Computed values

monoclinic TlSbF4 (C2), -1% biaxial strain in the (001) plane by DFT-PBEsol (remark: doubtful: it relaxed to a cell whose proportions differ from the given one's by over 8%) => cell volume per atom 19 Å^3/atom; vs measured: unstrained TlSbF4 (P21/c): volume 18.04 Å³/atom (diffraction)
Cd3HgZn2Te6 (P3m1), at 1 GPa by PET-OMat-S (machine-learned potential) => cell volume per atom 33 Å^3/atom
wurtzite MgO (P63mc) by BLYP => cell volume per atom 13 Å^3/atom; vs measured: MgO (Fm-3m): volume 9.34 Å³/atom (diffraction)
monoclinic IrCuS2 (P21/m) by DFT (r2SCAN) => cell volume per atom 18 Å^3/atom